DFT results

AlInN2 (space group P3m1) was studied in PBE (remark: without LO-TO splitting), where its maximum zone-center phonon frequency (no LO-TO splitting) equals 691 1/cm.

Within PBEsol, CaO4Zn3 (space group R3m) is found to have an effective mass of electrons of 0.21 mₑ.

Within PBE, orthorhombic perovskite scandium aluminate (+1.2% (001) biaxial strain) is found to have a computed band gap of 4.6 eV.

Hg3SeTe2 (space group P3m1) (-3.6% axial strain in the [0001] direction) was studied in HSE06, where its computed direct gap Eg,dir equals 0.156 eV.

Al4C2Ge (space group R3m) (at 9 GPa) was studied in PBE, where its volume per atom equals 13 Å^3/atom.

hafnium silicate (space group Ima2) (+0.5% axial strain in the [100] direction) was studied in PBE, where its a-axis length equals 5.616 Å, its length of lattice vector b equals 10.05 Å, its c-axis length equals 10.85 Å, its density ρ equals 2.936 g/cc, its mean nearest-neighbor separation equals 1.730 Å and its smallest first-neighbour distance of hafnium equals 1.918 Å. When unstrained HfSiO4 (zircon type (hafnon), I41/amd) is measured, the density is 6.95 g/cm³ (synthetic).

CdCuMgO3 (space group P3m1) was studied in MACE-MPA-0 (machine-learned potential), where its bulk modulus B equals 100 GPa.

Within SCAN, S4SnTi (space group P2/m) (remark: doubtful: it includes the strain energy of another functional's geometry) is found to have a formation energy from the elements of -0.9 eV/atom.

Within PBEsol, Cd5O6Zn (space group P-3m1) (+1.5% (0001) biaxial strain) is found to have an a-axis length of 3.317 Å, a c-axis length of 15.88 Å, a density ρ of 7.944 g/cc, a mean nearest-neighbor separation of 2.315 Å, a smallest first-neighbour distance of zinc of 2.213 Å and a distance from zinc to the furthest atom in its first coordination sphere of 2.213 Å.

CdO2Zn (space group P4/mmm) was studied in PBE, where its computed band gap equals 0.0 eV.

Within PBE, CuAu-ordered AlAs2Ga (-1.5% (001) biaxial strain) (remark: doubtful) is found to have an effective mass of electrons of 0.07 mₑ.

Au6CdSe6Zr (space group R3) (under an applied pressure of 2 GPa) was studied in HSEsol, where its computed band gap equals 1.1 eV.

Within r2SCAN+D3(BJ), Se4TaW (space group P-3m1) is found to have a density of states N(E) averaged over approximately EF ± 0.4 eV of 0.328 states/eV per atom.

Within r²SCAN, ThO2 (space group P42/mnm) is found to have a computed direct gap Eg,dir of 4.799 eV. Experimentally, ThO2 (fluorite (cubic), Fm-3m) has a band gap of 5.4 eV (single crystal, spectroscopic ellipsometry).

Within r²SCAN, Pb2TiSnO6 (space group Pmm2) (-0.5% uniaxial strain along [100]) is found to have a volume per atom of 13 Å^3/atom.

Bi2GeSb2Se7 (space group P3m1) was studied in r²SCAN (remark: doubtful: it includes the strain energy of another functional's geometry), where its formation energy from the elements equals -0.3 eV/atom.

Within LDA, Co3Ge2Hf3Si (space group P-62m) (at the lattice parameters of Ti3Co3Ge2Si) is found to have a Fermi-level density of states of 0.763 states/eV per atom.

Within PET-OMAD-S (machine-learned potential), GaAlNP (space group P3m1) is found to have an elastic modulus C44 of 44.06 GPa.

BaMgO6Ti2 (space group R3m) was studied in PBEsol, where its effective mass of electrons equals 1.46 mₑ.

TiSi3O8 (space group C2/m) (on the lattice of GeSi3O8) was studied in PBEsol (remark: doubtful), where its effective mass of electrons equals 2.15 mₑ.

Ta6NbC7 (space group Immm) (+2% biaxial strain in the (010) plane) was studied in r²SCAN, where its density of states N(E) averaged over approximately EF ± 0.4 eV equals 0.323 states/eV per atom and its average of the two in-plane principal stresses (tension taken as positive) equals 15.02 GPa.

Cd3PSb (space group Cmme) was studied in RPBE (remark: doubtful: it relaxed to a cell whose proportions differ from the given one's by over 8%), where its density of states N(E) averaged over approximately EF ± 0.2 eV equals 0.319 states/eV per atom.

Within GW (G0W0 from PBE), 2H-gallium phosphide (-1% axial strain in the [11-20] direction) is found to have a computed direct gap Eg,dir of 2.176 eV. Experiment gives GaP (P63mc) a band gap of 2.19 eV (nanostructure, film, 10 K, photoluminescence excitation).

HfGeO4 (space group Cmmm) was studied in PBEsol, where its bulk modulus B equals 228 GPa. As measured, HfGeO4 (I41/a) has a bulk modulus of 242 GPa.

NbMo (space group Pm-3m) was studied in PBE, where its density of states N(E) averaged over approximately EF ± 0.2 eV equals 0.595 states/eV per atom, its ⟨vF⟩ equals 8.262 10⁵ m/s, its polycrystalline shear modulus in the Voigt-Reuss-Hill approximation equals 80.66 GPa, its modulus of elasticity (Hill average) equals 215.3 GPa, its directionally averaged bare plasma frequency equals 8.227 eV and its ρ0λ averaged over transport directions equals 6.441 10⁻¹⁶ Ω m².

normal spinel Zn2SnO4 (space group Fd-3m) was studied in r²SCAN, where its isotropic Poisson ratio (VRH) equals 0.360, its longitudinal acoustic velocity (polycrystalline average) equals 6.170 km/s, its isotropic aggregate VS equals 2.884 km/s and its Debye temperature ΘD from the average sound velocity equals 428.1 K.

BaPbHf2O6 (space group P4/mmm) (+6.75% shear strain between [110] and [001]) was studied in HSE06@PBE, where its computed direct gap Eg,dir equals 4.784 eV.

Ga3Al2N5 (space group R3m) was studied in r²SCAN, where its volume per atom equals 11 Å^3/atom.

HfO4Sn (space group Cmmm) (+2.4% axial strain in the [001] direction) was studied in PET-MAD-S 1.6+D3(BJ) (machine-learned potential) (remark: without LO-TO splitting), where its maximum zone-center phonon frequency (no LO-TO splitting) equals 782 1/cm.

Sr3LaTaAl3O12 (space group Amm2) was studied in AM05, where its density of states N(E) averaged over approximately EF ± 0.4 eV equals 0.252 states/eV per atom.

InN4Y3 (space group Pm-3m) (at the lattice parameters of Sc3InN4) was studied in LDA, where its computed direct gap Eg,dir equals 0.407 eV.

Within vdW-DF-C09, BN2Sb (space group P-6m2) (at the lattice parameters of AlBN2) (remark: doubtful: it relaxed to a cell whose proportions differ from the given one's by over 8%) is found to have a density of states N(E) averaged over approximately EF ± 0.2 eV of 0.425 states/eV per atom and a ⟨vF⟩ of 5.109 10⁵ m/s.